Calculated properties

| Compound | Symmetry | System | Functional | Volume [Å³ per atom] | observed |
|---|---|---|---|---|---|
| CdTiH3F3 | Pmmm | -2.4% uniaxial strain along [010] | SevenNet-0 (machine-learned potential) | 17.5 | - |
| Li2SrNb2O7 | I4/mmm | - | GGA-PBEsol | 11.7 | volume = 11.76 Å³/atom (diffraction) |